DFT results

Task: estimate the rMS-RPBEl result for BiCa2LiO (space group P4/mmm).
Answer: energy of formation -1.54 eV per atom

Task: estimate the TASK result for Zn2BeSTe2 (space group P63mc) ((11-20)-plane biaxial strain: -3%).
Answer: theoretical smallest direct gap 1.616 eV

Q: What does r2SCAN give for Cu2AuPtPd (space group Cm) (P = 10 GPa)?
A: The volume is 13.6 Å³ per atom.

Task: estimate the r2SCAN result for GaO (space group Imm2).
Answer: volume 15.4 Å³ per atom

Q: What does PBEsol+DMFT give for MoSi2C3 (space group I-4m2)?
A: The largest lasting moment of a d shell in the paramagnet is 0.403 μB, the largest instantaneous moment of a d shell is 1.808 μB and the mass enhancement of the quasiparticles is 1.302.

Q: What does r2SCAN give for MgSiO3 (space group R32) (P = 2 GPa)?
A: The lowest optical phonon at the zone centre (negative if imaginary) is 239.5 cm⁻¹, the mean lattice thermal conductivity at 300 K is 20.44 W/(m K), the lattice thermal conductivity across the c axis at 300 K is 18.40 W/(m K), the lattice thermal conductivity along the c axis at 300 K is 24.51 W/(m K) and the mean lattice thermal conductivity at 300 K with a single isotope of each element is 20.70 W/(m K).
As measured, MgSiO3 (enstatite, Pbca) at ambient pressure has a thermal conductivity of 4.34 W/(m K) (293 K) and a thermal conductivity of 4.47 W/(m K) (293 K).

Q: What does r2SCAN give for Sc2RhZn3 (space group R-3m)?
A: The energy of formation is -0.57 eV per atom.

Task: estimate the PBEsol result for InB3P2Sb2 (space group P-4m2).
Answer: density of states within about 0.2 eV of the Fermi level 0.069 states/eV per atom

Q: What does r2SCAN+D3(BJ) give for TiPt2Se4Te2 (space group P-3m1) (+2% uniaxial strain along [11-20], other dimensions held)?
A: The density of states within about 0.2 eV of the Fermi level is 0.300 states/eV per atom, the spin polarisation near the Fermi level is 65.73 %, the largest spin moment on one atom is 0.275 μB, the energy relative to the unstrained cell is 3.871 meV/atom and the uniaxial stress, positive in tension is 2.666 GPa.

Q: What does r2SCAN give for Rh?
A: The elastic constant C44 is 198.3 GPa, the Poisson's ratio (Hill average) is 0.258, the longitudinal speed of sound in a polycrystal is 6.357 km/s, the transverse speed of sound in a polycrystal is 3.632 km/s and the elastic Debye temperature is 501.3 K.
Experiment gives it a C44 of 184.1 GPa (single crystal, 300 K), a Poisson's ratio of 0.27, a longitudinal speed of sound of 6190 m/s, or 6.19 km/s, a transverse speed of sound of 3470 m/s and a Debye temperature of 480 K (low-temperature value).

Q: What does r2SCAN give for PdCaO3 (space group P63mc)?
A: The energy of formation is -1.51 eV per atom.

Q: What does PBEsol give for Ga2Zr2La (space group Fmmm)?
A: The volume is 22.8 Å³ per atom.